{"formula": "cupric oxide", "sg": "P42/mmc, #131", "xc": "MS1", "volume per atom [A^3/atom]": 10.9, "measured": "CuO (C2/c): volume = 9.85 Å³/atom (diffraction)"}
{"formula": "RuCuAl2", "sg": "R3m, #160", "xc": "r2SCAN", "volume per atom [A^3/atom]": 13.8}
{"formula": "In3Te2S2", "sg": "C2/m, #12", "xc": "HISS", "volume per atom [A^3/atom]": 26.2}
{"formula": "YRu2Cu2C", "sg": "P4/mmm", "xc": "r2SCAN", "volume per atom [A^3/atom]": 14.4}
{"formula": "fluorite-type PtIn2", "case": "+1.5% axial strain in the [110] direction", "xc": "WC", "volume per atom [A^3/atom]": 22.1, "measured": "unstrained PtIn2 (Fm-3m): volume = 21.37 Å³/atom (diffraction)"}
{"formula": "NiGe", "sg": "Pmmn", "xc": "PBEsol", "volume per atom [A^3/atom]": 12.8, "measured": "NiGe (Pnma): volume = 13.40 Å³/atom (diffraction)"}
{"formula": "ordered Ba0.75Sr0.25", "sg": "Fm-3m, #225", "xc": "PBEsol", "volume per atom [A^3/atom]": 56.4}
{"formula": "Ta2PtPd", "sg": "Amm2, #38", "xc": "HISS", "volume per atom [A^3/atom]": 16.3}